compound, space group, system, measured, functional, remark, bulk modulus [GPa]
NiPdCoSi6, P3m1, -, -, MACE-MPA-0 (machine-learned potential), -, 168
Mg4Hg2Se5Te, P3m1, -, -, SevenNet-l3i5 (machine-learned potential), -, 41
Zn2AsI, R3m, -, -, vdW-DF-C09, -, 42
MoGeSi, I4mm, -, -, PBEsol, -, 198
Ni6CoMn, P4/mmm, -, -, MEAM (force field), -, 186
MoWS2Te2, P-6m2, -, -, LDA, -, 56
Co2PtNi, P4/mmm, -, -, EAM (force field), -, 198
ordered AgI0.75Cl0.25, Pm-3m, -, -, LDA, -, 59
cubic ScN, -, -, "bulk modulus 221 GPa (powder, synchrotron XRD in a diamond anvil cell to 53.9 GPa)", PBEsol, -, 216
Li2BC2, I4/mmm, -, -, SevenNet-l3i5 (machine-learned potential), -, 88
HfSiC2, P-4m2, -, -, PET-OMat-S (machine-learned potential), -, 168
cubic BAs, -, -, "bulk modulus 142 GPa (cubic, single crystal)", GFN1-xTB (tight binding), -, 158
cubic CdRbCl3, -, at the lattice parameters of CsCdCl3, -, PBE, -, 27
Hf2Ta3MoC6, Cm, -, -, MACE-MPA-0 (machine-learned potential), -, 337
face-centered cubic Au, -, -, bulk modulus 173.2 GPa (300 K), PBE, -, 141
Pt2AuAg, P2/m, -, -, PET-MAD-S 1.6 (machine-learned potential), -, 172
Hg2SSe, P63mc, -, -, PBEsol, -, 55
TiHfPb2O6, P4mm, -, -, PBEsol, -, 130
Ba10InAl10Pb, Pmm2, -, -, MACE-MPA-0 (machine-learned potential), -, 29
rock-salt BaSe, Fm-3m, -, bulk modulus 43.4 GPa, PBE, -, 36
BiLi6CsO6, R-3m, -, -, PBE, -, 78
PtCu3Sn4, P2/m, -, -, PBE, -, 87
Pd6PtFe, P4/mmm, -, -, SevenNet-l3i5 (machine-learned potential), -, 141
Fe, Fm-3m, -, Fe (Im-3m): bulk modulus 160 GPa (approximate value), optB88-vdW, doubtful, 289